yttrium bismuth bromide YBiBr6 [R3, no. 146], temperature: 300, bands: hse06, carriers: holes, doping: 19
functional: derived from HSE06 and from r²SCAN's bands fitted to HSE06's (with spin-orbit coupling)
computed electronic band gap E_g with SOC included: 3.31 eV

NaSbTe2 [R-3m, no. 166], temperature: 300, carriers: holes, doping: 19
functional: r²SCAN's bands with HSE06's correction to the gap (with spin-orbit coupling)
computed electronic band gap E_g with SOC included: 0.99 eV
observed: NaSbTe2 (alloy, Fm-3m): band gap = 0.47 eV

Ac2O2Te [I4/mmm], temperature: 300, carriers: holes, doping: 19
functional: r²SCAN's bands with HSE06's correction to the gap (with spin-orbit coupling)
computed electronic band gap E_g with SOC included: 2.64 eV

lithium samarium selenide LiSmSe2 [P3m1, no. 156], temperature: 300, carriers: holes, doping: 19
functional: r²SCAN's bands with HSE06's correction to the gap (with spin-orbit coupling)
remark: 4f levels left out
computed electronic band gap E_g with SOC included: 2.67 eV

lithium silver aluminum telluride Li3AgAl4Te8 [P-4, no. 81]
functional: HSE06 hybrid DFT
computed electronic band gap E_g with SOC included: 2.76 eV

Hg7As6O18 [R32, no. 155]
functional: HSE06 hybrid DFT
computed electronic band gap E_g with SOC included: 0.81 eV

GeSb2I2 [R-3m, no. 166], temperature: 300, bands: hse06, carriers: holes, doping: 19
functional: derived from HSE06 and from r²SCAN's bands fitted to HSE06's (with spin-orbit coupling)
computed electronic band gap E_g with SOC included: 1.04 eV

potassium copper gold arsenide K3CuAu2As2 [C2/m, no. 12], gap: HSE06, wavelength: 589, thickness: 500
functional: HSE06 (with r²SCAN's spin-orbit coupling added)
computed electronic band gap E_g with SOC included: 1.26 eV
computed offset of the smallest direct gap above the band gap in the presence of spin-orbit interaction: 0.03 eV